Simulation summary

crystal; symmetry; case; observed; theory; calculated VBM–CBM gap [eV]
Y2HfTiO7; Cm, monoclinic; -3% isotropic strain within the (010) plane; -; LDA+U; 4.21
ordered MoSe1.5Te0.5; Imm2, orthorhombic; +3% isotropic strain within the (010) plane; MoSe1.5Te0.5 (alloy, P63/mmc): optical gap 1.42 eV (1 layer, photoluminescence peak); DFT (LDA); 0.29
InGaSSe; P3m1, trigonal; -; -; GW (G₀W₀@PBE); 1.46
TiO2; P3221, trigonal; -0.8% isotropic strain within the (0001) plane; unstrained TiO2 (anatase, I41/amd): band gap 3.2 eV (bulk); PW91; 3.36
Hf3Zr3Al6C10; P3m1, trigonal; at 2.5 gigapascals; -; DFT-PBE; 0.00
CrBr3; -; two-dimensional (2D) nanosheet, ε_biax = +1% in plane; -; hybrid DFT (HSE06); 2.90
GaAl2BN4; Pm, monoclinic; at 6 gigapascals; -; HSE06@PBE; 4.73
InGa2AlO6; R3; +2.4% biaxial strain in the (0001) plane, other dimensions held; -; DFT-PBEsol; 2.14